## tetragonal LaRuCuB2 in I-4m2
PET-OMat-S (machine-learned potential) results
ΔH_f: -0.25 eV atom⁻¹

## CdI2-type hafnium diselenide, +0.75% (0001) biaxial strain
r2SCAN+D3(BJ) results
theoretical lowest direct band-gap energy E_dir: 1.744 eV
experimental value: unstrained HfSe2 (1T, P-3m1): smallest direct gap = 2.02 eV (reflectivity)